Calculations on Cs₃AsO₂S₂ (space group Imm2) with PBEsol yield a formation energy of -1.28 eV/atom.

Calculations on Ti3Fe3CN5 (space group P3m1) with r²SCAN yield a formation energy of -0.80 eV/atom.

With TPSS, we obtain for Mo₃ZrHf₂N₆ (space group P6̄2m) a computed electronic band gap of 0.00 eV.

With PBEsol, we obtain for Pt2Ge2TeSe (space group P21) (+1% uniaxial strain along [010]) a volume per atom of 19.4 Å³/atom.

Calculations on ZnCd₃S₂Te₂ (space group R3m) (-1% biaxial strain in the (0001) plane) with PET-MAD-S 1.6 (machine-learned potential) yield a volume per atom of 28.1 Å³/atom.

Calculations on HfAl₂BaO₆ (space group R3̄) with PBEsol yield an elastic stiffness constant C33 of 187.8 GPa, an elastic stiffness constant C44 of 25.77 GPa, a ν_VRH of 0.292, a polycrystalline P-wave velocity of 5.887 km/s, a S-wave velocity of the polycrystalline material of 3.191 km/s and an elastic Debye temperature θD of 438.3 K.

With SCAN+rVV10, we obtain for tin(II) oxide (space group Pca2₁) a directionally averaged hole effective mass (harmonic mean) of 0.844 m0 and a median optical transition energy of 4.470 eV.

Calculations on calcium fluoride hydride (space group P4/nmm) with PET-OMat-S (machine-learned potential) yield a relative energy vs. F4̄3m ordering of -16.19 meV/atom.

Calculations on uranous-uranic oxide (space group P6̄2m) with r²SCAN (remark: doubtful) yield a computed electronic band gap of 0.00 eV. Experimentally, U3O8 (Amm2) has a band gap of 1.89 eV (film, UV-vis spectroscopy).

With r2SCAN+D3(BJ), we obtain for NbS3 (space group Cmcm) an a-axis length of 4.882 angstrom, a lattice parameter b of 17.88 angstrom, a c of 3.344 angstrom, a density ρ of 4.303 g cm⁻³ and a mean nearest-neighbour distance of 2.420 angstrom. Experimentally, NbS3 (distorted ZrSe3 type, P-1) has a density of 4.143 g/cm³.

With r²SCAN, we obtain for MoRb₄S₄ (space group P4̄3m) (remark: without LO-TO splitting) a highest phonon wavenumber at q = 0 (without LO–TO splitting) of 367 cm^-1.

With MACE-MPA-0 (machine-learned potential), we obtain for Pb₂CaSrS₄ (space group Imma) a formation energy of -1.33 eV/atom.

Calculations on AgKO₂ (space group Pmmm) with RPA@r2SCAN yield a formation energy of -0.74 eV/atom.

With MACE-MPA-0 (machine-learned potential), we obtain for AuAgMg₂Se₄ (space group Cmmm) a volume per atom of 24.3 Å³/atom.

Calculations on AuMgB₄ (space group P6/mmm) with MS2 yield a mean density of states in a window of roughly ±0.2 eV centred on EF of 0.258 states/eV per atom.

With PBEsol, we obtain for Ta2Fe3Ni4 (space group C2/m) a total magnetic moment per atom of 0.68 μB/atom.